Calculations on neutral V_{Cd} (site 3 of 5) in Cd5ZnS2Se4 (space group Cm) (36-atom simulation cell) with DFT (r2SCAN) yield a theoretical largest energy gap near the Fermi level of 1.468 eV and a theoretical ε(lowest unoccupied) − ε(highest occupied) of 0.000 eV.
With TASK, we obtain for beta-indium(II) selenide a theoretical largest energy gap near the Fermi level of 1.612 eV and a theoretical ε(lowest unoccupied) − ε(highest occupied) of 1.612 eV. Measurements on InSe (P63/mmc) find a band gap of 1.28 eV.
Calculations on neutral Nb_{Ta} in K4Ta3NbO12 (space group Im-3m) (40-atom simulation cell) with hybrid DFT (HSE06) yield a theoretical largest energy gap near the Fermi level of 3.156 eV and a theoretical ε(lowest unoccupied) − ε(highest occupied) of 3.156 eV.
With hybrid DFT (HSE06), we obtain for La3Mn2Sb3O14 (space group R-3m) a theoretical largest energy gap near the Fermi level of 2.325 eV, a theoretical ε(lowest unoccupied) − ε(highest occupied) of 2.325 eV and a largest local spin magnetic moment μ_spin of 4.449 μ_B.
Calculations on Na_{Mg} in chalcopyrite magnesium silicon arsenide (sublattice concentration 1/10) with DFT (r2SCAN) yield a theoretical largest energy gap near the Fermi level of 1.423 eV and a theoretical ε(lowest unoccupied) − ε(highest occupied) of 0.000 eV. In experiments on undoped MgSiAs2 (I-42d), the band gap is 1.83 eV.
Calculations on neutral Al_{In} (site 1 of 2) in InGa2AlP4 (space group Amm2) (32-atom simulation cell) with DD-r2SCANH yield a theoretical largest energy gap near the Fermi level of 2.256 eV and a theoretical ε(lowest unoccupied) − ε(highest occupied) of 2.256 eV.
With hybrid DFT (HSE06), we obtain for neutral V_{H} in BaHSI (space group P6_3mc) (32-atom simulation cell) a theoretical largest energy gap near the Fermi level of 2.834 eV, a theoretical ε(lowest unoccupied) − ε(highest occupied) of 2.017 eV and a total magnetic moment per cell of 1 μ_B.
With GFN1-xTB (tight binding), we obtain for neutral Se_{S} (site 2 of 2) in WMo3S4Se4 (space group P-6m2) (36-atom simulation cell) (remark: doubtful: it relaxed to a cell whose proportions differ from the given one's by over 8%) a theoretical largest energy gap near the Fermi level of 0.995 eV and a theoretical ε(lowest unoccupied) − ε(highest occupied) of 0.995 eV.
With hybrid DFT (HSE06), we obtain for S_{Cl} in Cu2Te2O5Cl2 (space group P-4) (25% S doping) (remark: not the ground state; doubtful) a theoretical largest energy gap near the Fermi level of 1.406 eV.
Calculations on neutral V_{Te} (site 5 of 5) in Pb4Sn3Se2Te5 (space group Cm) (42-atom simulation cell) with PBEsol0 (remark: doubtful) yield a theoretical largest energy gap near the Fermi level of 0.610 eV and a theoretical ε(lowest unoccupied) − ε(highest occupied) of 0.610 eV.
With DFT (r2SCAN), we obtain for SrCa5Te6 (space group C2/m) a theoretical largest energy gap near the Fermi level of 1.993 eV and a theoretical ε(lowest unoccupied) − ε(highest occupied) of 1.993 eV.
With hybrid DFT (HSE06), we obtain for MgCdZn2O4 (space group Cmmm) a theoretical largest energy gap near the Fermi level of 2.597 eV and a theoretical ε(lowest unoccupied) − ε(highest occupied) of 2.597 eV.
Calculations on Na3CoO2 (space group P4_2/mnm) with hybrid DFT (HSE06) yield a theoretical largest energy gap near the Fermi level of 2.334 eV, a theoretical ε(lowest unoccupied) − ε(highest occupied) of 2.334 eV and a largest local spin magnetic moment μ_spin of 1.869 μ_B.
Calculations on neutral Sc_{Al} (site 1 of 2) in Sc3In3Al2N8 (space group P3m1) (32-atom simulation cell) with evGW0@r2SCAN yield a theoretical largest energy gap near the Fermi level of 2.837 eV and a theoretical ε(lowest unoccupied) − ε(highest occupied) of 2.837 eV.
Calculations on H_{O} (site 5 of 8) in BaHf2O5 (space group C2/m) (sublattice concentration 1/30) with hybrid DFT (HSE06) yield a theoretical largest energy gap near the Fermi level of 4.328 eV and a theoretical ε(lowest unoccupied) − ε(highest occupied) of 0.000 eV.
Calculations on CaB2SiO6 (space group R-3) with hybrid DFT (HSE06) yield a theoretical largest energy gap near the Fermi level of 7.820 eV and a theoretical ε(lowest unoccupied) − ε(highest occupied) of 7.820 eV.
With DD-RSH-CAM, we obtain for SrCuInSe3 (space group P21/m) a theoretical largest energy gap near the Fermi level of 1.529 eV and a theoretical ε(lowest unoccupied) − ε(highest occupied) of 1.529 eV.
With DD-RSH-CAM, we obtain for O substituting for H (site 1 of 3) in FrRb4H5 (space group Immm) (1 in 15) (remark: doubtful) a theoretical largest energy gap near the Fermi level of 4.869 eV.
With DFT-LDA, we obtain for neutral Cl_{Br} (site 1 of 2) in ReCl2Br2 (space group Immm) (30-atom simulation cell) a theoretical largest energy gap near the Fermi level of 0.218 eV and a theoretical ε(lowest unoccupied) − ε(highest occupied) of 0.218 eV.
With hybrid DFT (HSE06), we obtain for Ge_{As} (site 3 of 4) in In2AlPAs2 (space group P3m1) (sublattice concentration 1/16) (remark: doubtful) a theoretical largest energy gap near the Fermi level of 0.729 eV.
Calculations on Lu_{Mg} in ilmenite magnesium titanium trioxide (sublattice concentration 1/8) with DFT (r2SCAN) yield a theoretical largest energy gap near the Fermi level of 3.707 eV and a theoretical ε(lowest unoccupied) − ε(highest occupied) of 0.257 eV. In the lab, undoped MgTiO3 (R-3) shows a band gap of 3.7 eV (298 K).
Calculations on LiLa2FeO6 (space group R-3) with HSE03 (remark: not the ground state) yield a theoretical largest energy gap near the Fermi level of 2.409 eV, a theoretical ε(lowest unoccupied) − ε(highest occupied) of 2.409 eV and a largest local spin magnetic moment μ_spin of 2.711 μ_B.
Calculations on neutral Li_{Ag} in LiAgCl2 (space group I-42d) (32-atom simulation cell) with hybrid DFT (HSE06) yield a theoretical largest energy gap near the Fermi level of 4.279 eV and a theoretical ε(lowest unoccupied) − ε(highest occupied) of 4.279 eV.
Calculations on Sb_{S} in GaSF (space group Pnnm) (sublattice concentration 1/8) with LDA+SOC (remark: doubtful) yield a theoretical largest energy gap near the Fermi level of 1.134 eV.